DFT results

Calculations on ilmenite zinc metastannate (-1% uniaxial strain along [0001]) with PBEsol+D3 yield a calculated band gap of 1.55 eV. In the lab, unstrained ZnSnO3 (R-3) shows a band gap of 3.7 eV (powder, optical absorption). With HSE06+D3(BJ), we obtain for C16H6F4N2O2 [P21/c, monoclinic] (at 2 GPa) a calculated band gap of 1.68 eV.